First-principles data

ZrVIrSi₂ (I4̄m2, #119)
functional: SevenNet-0 (machine-learned potential)
elastic constant C44: 31.84 GPa
Poisson's ratio (Hill average): 0.422

ordered Sn₀.₂Si₀.₈C (R3m, #160), +2% biaxial strain in the (10-10) plane, other dimensions held
functional: GFN1-xTB (tight binding)
remark: doubtful
mean electron mass: 0.48 electron masses

ScIn₂AlO₆ (Cm, #8)
functional: PBE
volume: 13 Å³ per atom

aluminium phosphate tridymite (P6₃mc, #186), +2.4% biaxial strain in the (0001) plane
functional: PBE
volume: 18 Å³ per atom
observed: unstrained AlPO4 (P3121): volume 12.86 Å³/atom (diffraction)

B6P (R-3m)
functional: PBEsol
calculated band gap: 2.4 eV
observed: band gap 3.3 eV (boron carbide type, 300 K, indirect, E perpendicular to c, optical absorption)

HInO₂ (Pmn2₁, #31)
functional: WC
calculated band gap: 1.8 eV
observed: optical gap 3.7 eV (at an unstated temperature, by diffuse reflectance, on a powder)

ScPO₄ (scandium orthophosphate) (I4̄, #82), +0.8% biaxial strain in the (001) plane
functional: r2SCAN
remark: doubtful
mean electron mass: 0.73 electron masses

PbSn₂SSe₂ (P3m1, #156)
functional: r2SCAN+rVV10
volume: 27 Å³ per atom